DFT results

ordered WS0.5SeTe0.5 (No. 156), -0.8% biaxial strain in the (0001) plane by r2SCAN+D3(BJ) => computed E_g^dir 0.985 eV
ScGeIO6 (No. 149), on the lattice of ScPbIO6 by MS-B86bl => computed E_g^dir 2.014 eV
BaMoS4 (No. 88) by GW (G₀W₀@HSE06) => computed E_g^dir 2.728 eV
CaK2Se2 (No. 164), -0.8% biaxial strain in the (10-10) plane by PBEsol+D3(BJ) => computed E_g^dir 2.113 eV
Al2OTe2 (No. 44) by WC => computed E_g^dir 2.488 eV
BaAl2HfO6 (No. 123) by GW (G₀W₀@r2SCAN) => computed E_g^dir 4.225 eV
Al6Ge5 (No. 167) by HSE06 => computed E_g^dir 1.177 eV
PbZn3SeTe3 (No. 38) by B1WC => computed E_g^dir 1.922 eV
BaCu2SiSe4 (I222), -0.8% uniaxial strain along [100] by LDA => computed E_g^dir 0.775 eV [experimental value: unstrained BaCu2SiSe4 (P3221): band gap 2.62 eV (powder)]
Cu2AlBO4 (No. 82) by vdW-DF2 => computed E_g^dir 0.464 eV
C6H10N2O4 (No. 72), at 8 GPa by HSE06+D3 => computed E_g^dir 2.337 eV
In3Ga4P6As (No. 8), -0.75% biaxial strain in the (100) plane by PBEsol => computed E_g^dir 0.930 eV
orthorhombic SiS2 (No. 72), +2% uniaxial strain along [001], other dimensions held by LC-ωPBE => computed E_g^dir 9.851 eV
Al6Si5 (R-3c), +1% uniaxial strain along [0001] by MN12-SX => computed E_g^dir 1.296 eV, direction-averaged hole mass m_h (harmonic mean) 0.394 m₀
LiAgCrO4 (No. 82) by SCAN0 => computed E_g^dir 4.119 eV
Ba2ZnAsBi (No. 11), -3% biaxial strain in the (010) plane, other dimensions held by mBEEF => computed E_g^dir 0.462 eV
RbVBr6 (F-43m), +4.5% uniaxial strain along [001] by HSE06 => computed E_g^dir 1.288 eV
Y2ZnPtO6 (No. 12) by HSE06 => computed E_g^dir 3.608 eV, direction-averaged hole mass m_h (harmonic mean) 1.593 m₀
Si5GeSn4 (R3m), +1% biaxial strain in the (10-10) plane by HSE06 (remark: doubtful) => computed E_g^dir 0.217 eV
R-Nb2O5 (No. 12), +1% biaxial strain in the (010) plane by HSE06 => computed E_g^dir 4.474 eV, direction-averaged hole mass m_h (harmonic mean) 1.916 m₀, strain energy per atom 1.987 meV/atom, ⟨σ_∥⟩ (tension positive) 2.577 GPa [experimental value: unstrained Nb2O5 (orthorhombic, Pbam): band gap 3.5 eV]
CdAuF5 (P-1) by evGW0@r2SCAN => computed E_g^dir 6.898 eV
Fr3RbAu4 (No. 47) by HSE12+SOC => computed E_g^dir 0.972 eV
BaMoO4 (No. 88), at 16 GPa by TASK => computed E_g^dir 4.942 eV [experimental value: BaMoO4 (scheelite, I41/a) at ambient pressure: optical gap 4.5 eV (powder, ball-milled 5 h at 500 rpm, crystallite size 24 nm, UV-Vis absorption)]
Rb2CaBr2I2 (No. 139) by r2SCAN => computed E_g^dir 4.579 eV
LiAg2PS4 (I-42m) by r2SCAN+D3(BJ) => computed E_g^dir 2.156 eV
Bi2TeO6 (Cmce), at 9 GPa by DD-r2SCANH => computed E_g^dir 3.493 eV, median of the optical transition energies 9.078 eV
TeO2 (Ima2) by SG4 => computed E_g^dir 2.689 eV [experimental value: TeO2 (alpha-TeO2 (paratellurite), P41212): smallest direct gap 3.79 eV (powder, diffuse reflectance spectroscopy)]
AsGaO3 (No. 99) by HSE06+D3 => computed E_g^dir 3.345 eV, direction-averaged hole mass m_h (harmonic mean) 0.904 m₀
1T-HfSe2 (P-3m1), +3% uniaxial strain along [1-100] by B1WC => computed E_g^dir 2.079 eV [experimental value: unstrained HfSe2 (1T, P-3m1): smallest direct gap 2.02 eV (reflectivity)]
CdZn2Se3 (No. 156) by HSE06 => computed E_g^dir 1.580 eV
NaCdAsO4 (No. 82), on the lattice of NaZnAsO4 by HSE06 => computed E_g^dir 4.598 eV, direction-averaged hole mass m_h (harmonic mean) 2.319 m₀
ordered Mg0.8Hg0.2Se (No. 166), on the lattice of Mg4HgS5 by HSE06 => computed E_g^dir 1.717 eV, median of the optical transition energies 6.573 eV